DFT results

DFT (r2SCAN) predicts that Li2O (Pnma) (-1.2% biaxial strain in the (001) plane) (remark: without LO-TO splitting) has a highest-frequency Γ mode without LO–TO splitting of 695 cm⁻¹. Experiment gives unstrained Li2O (antifluorite, Fm-3m) a highest zone-centre phonon of 520 cm⁻¹ (powder, Raman spectroscopy).